formula & space group & theory & result & experimental value \\
\hline
BaPtAl2 intermetallic & No. 166 & r2SCAN & on-site magnetic moment m_Ba 0.14 Bohr magnetons; on-site magnetic moment m_Pt 0.07 Bohr magnetons; on-site magnetic moment m_Al 0.04 Bohr magnetons & - \\
TlCoOsO6 (thallium cobalt osmium oxide) & No. 149 & r²SCAN+U & on-site magnetic moment m_Os 0.46 Bohr magnetons; on-site magnetic moment m_O 0.04 Bohr magnetons & - \\
ScTi2Co3 intermetallic & No. 123 & r2SCAN & on-site magnetic moment m_Sc -0.23 Bohr magnetons; on-site magnetic moment m_Ti -0.38 Bohr magnetons & - \\
K2SrUCl8 & P2/m & r²SCAN+U & on-site magnetic moment m_U 1.88 Bohr magnetons & - \\
MnF5 (manganese fluoride) & No. 57 & r²SCAN+U+rVV10 & on-site magnetic moment m_Mn 1.81 Bohr magnetons & - \\
GdEu2SbO6 & No. 87 & r2SCAN & on-site magnetic moment m_Eu 6.79 Bohr magnetons; on-site magnetic moment m_Gd 6.83 Bohr magnetons & - \\
V3WMn4 intermetallic & No. 47 & r2SCAN & on-site magnetic moment m_W -0.80 Bohr magnetons & - \\
NiPtTaO6 (nickel platinum tantalum oxide) & No. 102 & r²SCAN+U & on-site magnetic moment m_Ni 1.74 Bohr magnetons; on-site magnetic moment m_Pt 0.27 Bohr magnetons & - \\
ordered Na1.5Li0.5CrS3 & No. 12 & r2SCAN & on-site magnetic moment m_Cr 2.51 Bohr magnetons & - \\
Fe12Ge3As2 & No. 155 & r2SCAN & on-site magnetic moment m_Ge -0.07 Bohr magnetons & - \\
Cs6NpO6 & R-3 & r2SCAN & on-site magnetic moment m_Np 1.05 Bohr magnetons; on-site magnetic moment m_O -0.05 Bohr magnetons & - \\
Rb2U(PO4)2 & P-3 & r²SCAN+U & on-site magnetic moment m_U 1.70 Bohr magnetons & - \\
KNiRhF5 (potassium nickel rhodium fluoride) & No. 74 & r²SCAN+U & on-site magnetic moment m_Rh 0.28 Bohr magnetons & - \\
Cr4Ge2CN & No. 164 & r2SCAN & on-site magnetic moment m_C -0.07 Bohr magnetons; on-site magnetic moment m_N 0.04 Bohr magnetons & - \\
Ni4Pd2O9 (nickel palladium oxide) & No. 165 & r²SCAN+U & on-site magnetic moment m_Pd 0.03 Bohr magnetons & - \\
Mn3OF5 & No. 12 & r²SCAN+U & on-site magnetic moment m_O -0.08 Bohr magnetons & - \\
Rb2CaFeF6 (rubidium calcium iron fluoride) & No. 139 & r²SCAN+U & on-site magnetic moment m_Fe 3.46 Bohr magnetons & - \\
Lu6RuO12 (lutetium ruthenium oxide) & No. 148 & r2SCAN & on-site magnetic moment m_Ru 1.35 Bohr magnetons & - \\
VCrFeGe & F-43m & r2SCAN & on-site magnetic moment m_V -0.84 Bohr magnetons; on-site magnetic moment m_Cr 1.35 Bohr magnetons; on-site magnetic moment m_Fe 0.53 Bohr magnetons & - \\
LiCrH4 & I41/amd & r2SCAN & on-site magnetic moment m_Cr 2.28 Bohr magnetons; on-site magnetic moment m_H -0.04 Bohr magnetons & - \\
Ag3CrS4 & I-42m & r2SCAN & on-site magnetic moment m_Cr 1.45 Bohr magnetons; on-site magnetic moment m_S -0.09 Bohr magnetons & - \\
Y5Ga2Te (yttrium gallium telluride) & No. 140 & r2SCAN & on-site magnetic moment m_Ga -0.04 Bohr magnetons & - \\
YUCl6 (yttrium uranium chloride) & No. 148 & r²SCAN+U & on-site magnetic moment m_U 2.72 Bohr magnetons & - \\
Y2CoC4 (yttrium cobalt carbide) & No. 72 & r2SCAN & on-site magnetic moment m_Co 0.74 Bohr magnetons & - \\
LaCoAuGe2 (lanthanum cobalt gold germanide) & No. 119 & r2SCAN & on-site magnetic moment m_Co 1.74 Bohr magnetons; on-site magnetic moment m_Au 0.05 Bohr magnetons & - \\
RbMnNpS4 & P21/m & r²SCAN+rVV10 & on-site magnetic moment m_Mn 3.20 Bohr magnetons; on-site magnetic moment m_Np 3.29 Bohr magnetons & - \\
C30H28CuN8O6S2 & No. 2 & r²SCAN+rVV10 & on-site magnetic moment m_Cu 0.67 Bohr magnetons & - \\
BaAcPuO6 (barium actinium plutonium oxide) & No. 163 & r2SCAN & on-site magnetic moment m_Pu 1.17 Bohr magnetons; on-site magnetic moment m_O -0.06 Bohr magnetons & - \\
Fe2Pd4Cu3 intermetallic & No. 12 & r2SCAN & on-site magnetic moment m_Fe 3.39 Bohr magnetons & - \\
CuFeO3 (copper iron oxide) & No. 148 & r²SCAN+U & on-site magnetic moment m_Cu -0.93 Bohr magnetons; on-site magnetic moment m_Fe 3.82 Bohr magnetons; on-site magnetic moment m_O -0.09 Bohr magnetons & - \\
IrPt8 intermetallic & No. 139 & r2SCAN & on-site magnetic moment m_Ir 0.25 Bohr magnetons & - \\
CoPt3 intermetallic & No. 12 & r2SCAN & on-site magnetic moment m_Co 2.24 Bohr magnetons & CoPt3 (Pm-3m): ordered moment 1.64 μB (for Co, polarized neutron diffraction) \\